C6H12Ga4O18P6 (P-1): theory against experiment

Volume
- calculated, r2SCAN+rVV10: 10.66 Å³/atom
- lab: 10.91 Å³/atom (diffraction)